DFT results

At the DFT-HSE06 level, ZnInPSe (R3m) shows a calculated E_g (direct) of 1.77 eV and a calculated band gap with SOC of 1.70 eV.
In experiments on ZnCu2GeS4 (Pmn21), the smallest direct gap is 2.38 eV (300 K, electrolyte electroreflectance) and the band gap is 2.04 eV (orthorhombic). At the DFT-HSE06 level, orthorhombic ZnCu₂GeS₄ shows a calculated E_g (direct) of 1.78 eV and a calculated band gap with SOC of 1.77 eV.